Calculated properties

compound	symmetry	system	lab value	functional	theoretical energy band gap [eV]
PbTiO3	P4mm	-	-	GW (G0W0@PBEsol)	3.55
rock-salt TlCl	Fm-3m	-	TlCl (cubic, Pm-3m): band gap 3.2 eV	GW (G0W0@PBE)	3.46
T2-MgAl2C2	-	-	-	RPBE	1.72
BaSb2O6	P-31m	-	-	PBE0@PBE	5.47
NaZnF3	Pm-3m	-	-	DFT (PBEsol)	3.17
TaMo	P4/nmm	-	-	DFT (PBEsol)	0.00
Na2HCl	P4/mmm	-	-	DFT (PBE)	3.29
rhombohedral GeTe	-	external pressure of 4 GPa	GeTe (R3m) at ambient pressure: optical gap 0.8 eV (crystalline, approximate absorption edge, probably Burstein-shifted above the true gap)	B3PW91	0.95
B2PSb	R3m	-1.5% [0001] uniaxial strain	-	PBE+D3(BJ)	0.45
In2GaP3	I-4m2	in the unit cell of In2AlP3	-	HSE06@PBE	1.57
BeZnS2	P-4m2	-	-	HSE06 hybrid DFT	4.13
Rb2NaInF6	Fm-3m	-	-	HSE06@PBE	7.73
ScAuC	P63mc	-	-	LAK	0.53
LiBGeO4	I-4	+0.8% biaxial strain in the (001) plane	-	HSE06@PBE	6.65
GaAl2NP2	P3m1	-	-	PBE0	1.60
cubic ReO3	Pm-3m	external pressure of 5 GPa	ReO3 (Pm-3m) at ambient pressure: band gap 0 eV (a metal, no gap)	DFT (PBE)	0.00
ordered Na0.25Li0.75Cl	Pm-3m	-	-	PBE0@PBE	8.04
B2NP	Cm	-	-	HSE06+D3(BJ)	0.00
ScYGaN3	P3m1	-	-	HSE06 hybrid DFT	1.83
Rb2PtS2	Immm	-	-	HSE06@PBE	2.38
NaCl-type CaTe	-	-	optical gap 4.1 eV	DFT (PBEsol)	1.31
C	R-3m	-2.4% isotropic strain within the (0001) plane	unstrained C (diamond, Fd-3m): band gap 5.4 eV (298 K)	GFN1-xTB (tight binding)	0.00
Nowotny–Juza LiMgAs	-	-	-	DFT (PBEsol)	1.25
Ga2NAs	P-4m2	-	-	HSE06 hybrid DFT	0.00